Calculated properties

Sc₂Hf₂GeSi₂Se (Cmcm, No. 63) | DFT (r2SCAN) | shear modulus: 73 GPa | Young's modulus: 180 GPa
Hf₃N₄ (Cmcm, No. 63) | DFT (r2SCAN) | shear modulus: 137 GPa | Young's modulus: 347 GPa
K2PbSnI2Cl4 (P21/c) | r²SCAN+rVV10 | shear modulus: 7 GPa | Young's modulus: 19 GPa
TaVO5 (Pnma) | DFT (r2SCAN) | shear modulus: 48 GPa | Young's modulus: 127 GPa
KY₂SbTe₂ (P3̄m1, No. 164) | r²SCAN+rVV10 | shear modulus: 26 GPa | Young's modulus: 63 GPa
Sm2O3 (C2/m) | DFT (r2SCAN) | shear modulus: 60 GPa | Young's modulus: 158 GPa [experimental value: shear modulus 54.8 GPa (polycrystal, room-temperature moduli extrapolated linearly to zero porosity), Young's modulus 145 GPa (polycrystal, room-temperature moduli extrapolated linearly to zero porosity)]
Zr2RuPd2Bi2 (I4/mmm) | DFT (r2SCAN) | shear modulus: 18 GPa | Young's modulus: 49 GPa
Ir₂Mo₃O₁₂ (P2₁3, No. 198) | r²SCAN+U | shear modulus: 33 GPa | Young's modulus: 85 GPa
CsCuMoTe₄ (I4̄, No. 82) | r²SCAN+rVV10 | shear modulus: 12 GPa | Young's modulus: 31 GPa
CaPb₂O₂Br₂ (Pnma, No. 62) | r²SCAN+rVV10 | shear modulus: 17 GPa | Young's modulus: 43 GPa
scheelite-type TlTcO₄ | r²SCAN+rVV10 | shear modulus: 7 GPa | Young's modulus: 20 GPa
Zn₅Ga₁₆Sn₃Sb₂₄ (P2, No. 3) | DFT (r2SCAN) | shear modulus: 28 GPa | Young's modulus: 70 GPa
Cs₂Sn₂S₃ (C2/c, No. 15) | r²SCAN+rVV10 | shear modulus: 6 GPa | Young's modulus: 15 GPa
SrSc₂S₄ (Pnma, No. 62) | r²SCAN+rVV10 | shear modulus: 44 GPa | Young's modulus: 112 GPa
Cu₂SnS₃ (Cc, No. 9) | r²SCAN+rVV10 | shear modulus: 29 GPa | Young's modulus: 77 GPa
Sc₄Bi₃Sb (Pm3̄m, No. 221) | r²SCAN+rVV10 | shear modulus: 38 GPa | Young's modulus: 97 GPa
MgGa₄GeP₆ (C222, No. 21) | DFT (r2SCAN) | shear modulus: 49 GPa | Young's modulus: 122 GPa
Ca₃Ag₂Al₇ (R3̄m, No. 166) | DFT (r2SCAN) | shear modulus: 46 GPa | Young's modulus: 112 GPa
KMgP (P4/nmm) | DFT (r2SCAN) | shear modulus: 22 GPa | Young's modulus: 54 GPa
tusionite (MnSn(BO₃)₂) | r²SCAN+U | shear modulus: 73 GPa | Young's modulus: 189 GPa
NiIn₂ (Fddd, No. 70) | DFT (r2SCAN) | shear modulus: 36 GPa | Young's modulus: 97 GPa
Zr₂Te (P4/nmm, No. 129) | r²SCAN+rVV10 | shear modulus: 39 GPa | Young's modulus: 98 GPa
Ca₄Th₃Sn₂As₈ (R3̄m, No. 166) | r²SCAN+rVV10 | shear modulus: 42 GPa | Young's modulus: 102 GPa
Ni₁₃In₉ (P3̄m1, No. 164) | DFT (r2SCAN) | shear modulus: 54 GPa | Young's modulus: 145 GPa
Zr₃Ag₂Zn₂ (I4/mmm, No. 139) | DFT (r2SCAN) | shear modulus: 38 GPa | Young's modulus: 103 GPa
CaTiAl₄ (P4/nmm, No. 129) | DFT (r2SCAN) | shear modulus: 36 GPa | Young's modulus: 90 GPa
CoPt₂Sn₃ (P6₃/mmc, No. 194) | DFT (r2SCAN) | shear modulus: 53 GPa | Young's modulus: 139 GPa
CoNi2OsIr4Pt2 (P4/mmm) | DFT (r2SCAN) | shear modulus: 160 GPa | Young's modulus: 404 GPa
Sc₂WO₆ (P2/c, No. 13) | r²SCAN+U | shear modulus: 78 GPa | Young's modulus: 205 GPa
Ti2CN (Fd-3m) | DFT (r2SCAN) | shear modulus: 209 GPa | Young's modulus: 504 GPa [experimental value: Ti2CN (alloy, Fm-3m): Young's modulus 430 GPa (sound velocity)]
AgCuGaBS₄ (I4̄, No. 82) | r²SCAN+rVV10 | shear modulus: 36 GPa | Young's modulus: 96 GPa
Tl₂SrO₄ (Pnma, No. 62) | DFT (r2SCAN) | shear modulus: 45 GPa | Young's modulus: 119 GPa